ZrHfGe₂O₈ (Cm) by HSE06 -> V/N 12.2 Å3/atom
Mo₂CaSrO₈ (I4̄) by HSE06 -> calculated bandgap 5.04 eV
BiSc₂SbO₈ (Cmmm) by r2SCAN -> Debye characteristic temperature from elastic data 545.6 K
V3Co2Ir (C2/m) by rVV10 -> near-Fermi-level density of states (DOS, window half-width ≈ 0.2 eV) 1.148 states/eV per atom
ordered In₀.₅Al₀.₅Te (R3̄m) by PBEsol -> wavenumber of the lowest-lying optical phonon at the Brillouin zone centre (negative if imaginary) 64.22 cm^-1
CaCuAl (P-62m) by r2SCAN -> a 7.023 Å, lattice parameter c 4.164 Å, ρ 3.658 g/cm³, mean NN distance 2.760 Å, closest interatomic contact involving copper 2.633 Å
AlIn5As6 (P-31m) by r2SCAN -> near-Fermi-level density of states (DOS, window half-width ≈ 0.4 eV) 0.377 states/eV per atom, maximum zone-centre vibrational frequency of the computational cell 203.0 cm^-1, energy relative to the composition-weighted average of AlAs and InAs in their P63/mmc forms 25.90 meV atom⁻¹
PtZrO₄ (I4₁md) by LDA -> CBM effective mass 1.08 mₑ
PbIn₂Br₆ (R3) by r2SCAN -> low-frequency dielectric constant 15.5
Ga₇PAs₅Sb (R3m) by HSE06 -> calculated bandgap 0.50 eV
Ta₆BSi₂ (P6̄2m) by MACE-MPA-0 (machine-learned potential) -> B_0 204 GPa
OsO₄ (I4̄2m), at 4 GPa by r2SCAN+D3(BJ) -> V/N 13.2 Å3/atom [experiment: OsO4 (C2) at ambient pressure: volume = 16.43 Å³/atom (diffraction)]